rigid-ion Morse (force field) run on Ba3SrSn2O8 (space group Cm) (remark: doubtful) finished: volume per atom = 16.0 A^3/atom
GW (G0W0@r2SCAN) run on LiCuIn2Se4 (space group I-42m) finished: computed largest Eg near the Fermi energy = 0.754 eV, computed gap between the highest occupied and lowest unoccupied levels = 0.754 eV; vs lab value: LiCuIn2Se4 (alloy, I-42d): band gap 1.5 eV